DFT results

[PBEsol+D3(BJ)] α-rhombohedral elemental boron, -1.6% biaxial strain in the (10-10) plane: calculated direct band gap = 1.651 eV [lab value: B (amorphous): smallest direct gap = 1.38 eV (film, from spectral dependence of imaginary permittivity, optical constants)]
[revTPSS] BaPbMo₂O₈ (barium lead molybdenum oxide) in I4̄, No. 82 (remark: doubtful: it includes the strain energy of another functional's geometry): formation energy per atom = -2.12 eV per atom
[DFT-PBEsol] AlB2-type TiB2 in P6/mmm: electronic density of states near the Fermi level (within about 0.2 eV) = 0.125 states/eV per atom, G_VRH = 269.1 GPa, Hill-averaged Young's modulus = 603.3 GPa, elastic stiffness constant C11 = 674.8 GPa, elastic stiffness constant C12 = 71.85 GPa, elastic stiffness constant C13 = 111.2 GPa [lab value: shear modulus = 259 GPa (ceramic, extrapolated to zero porosity), Young's modulus = 565 GPa (polycrystal, 293 K, evaluated trend of published measurements), C11 = 690 GPa (single crystal), C12 = 48 GPa (single crystal, dynamic resonance), C13 = 95.25 GPa (single crystal, 300 K)]
[DFT-HSE06] marcasite iron disulphide, -1.5% uniaxial strain along [001]: calculated direct band gap = 2.790 eV
[DFT-PBEsol] zinc tin diphosphide in I4̄2d, No. 122, on the lattice of ZnSnAs2: G_VRH = 35.73 GPa, Hill-averaged Young's modulus = 82.76 GPa, elastic stiffness constant C11 = 74.60 GPa, elastic stiffness constant C12 = 23.06 GPa, elastic stiffness constant C13 = 22.74 GPa
[DFT-PBE] defect chalcopyrite cadmium aluminum sulfide in I4̄, No. 82 (remark: doubtful): direction-averaged hole mass m_h (harmonic mean) = 2.092 m_e
[PBE0] 2H-SiC in P63mc: calculated direct band gap = 5.823 eV [lab value: SiC (cubic, F-43m): smallest direct gap = 6.0 eV (300 K)]
[DFT-PBEsol] LiBGeO4 in I-4, +1.6% biaxial strain in the (001) plane: m_e* = 0.58 m_e
[DFT-r2SCAN] GaB2As2Sb in I-4m2: formation energy per atom = 0.06 eV per atom
[DFT-r2SCAN] Hf₂TiN₃ (hafnium titanium nitride) in P3̄m1, No. 164: ρλ product along [001] = 9.414 10⁻¹⁶ Ω m²
[DFT-PBE] intermetallic NiZn₃ in P4/mmm, No. 123: electronic density of states near the Fermi level (within about 0.2 eV) = 0.362 states/eV per atom, Fermi-surface average of v_F = 6.627 10⁵ m/s
[PW91] intermetallic CuIr₃ in Pm3̄m, No. 221: formation energy per atom = 0.22 eV per atom
[DFT-PBEsol] Rb₄I₃Br in Pm3̄m, No. 221: average volume per atom = 46.6 Å³/atom
[DFT-PBEsol] antifluorite dirubidium selenide, at 0.5 GPa: unit cell dimension a = 7.868 Å, volumetric mass density = 3.408 g/cm^3, mean NN distance = 3.407 Å, minimum distance from Rb to its nearest neighbors = 3.407 Å, longest Rb bond length in the first coordination shell = 3.407 Å, volume change = -2.989 % [lab value: Rb2Se (Fm-3m) at ambient pressure: a = 8.019 Å (diffraction); Rb2Se (cubic, Fm-3m) at ambient pressure: density = 3.22 g/cm³ (298 K)]
[DFT (LDA)] AlWCN in P3m1, No. 156: electronic density of states near the Fermi level (within about 0.2 eV) = 0.240 states/eV per atom, Fermi-surface average of v_F = 3.948 10⁵ m/s
[DFT-r2SCAN] hexagonal magnesium diboride, -0.8% biaxial strain in the (11-20) plane: ρ(300 K) = 6.1 uOhm cm [lab value: unstrained MgB2 (P6/mmm): resistivity = 16 μΩ cm (single crystal, 270 K, approximate)]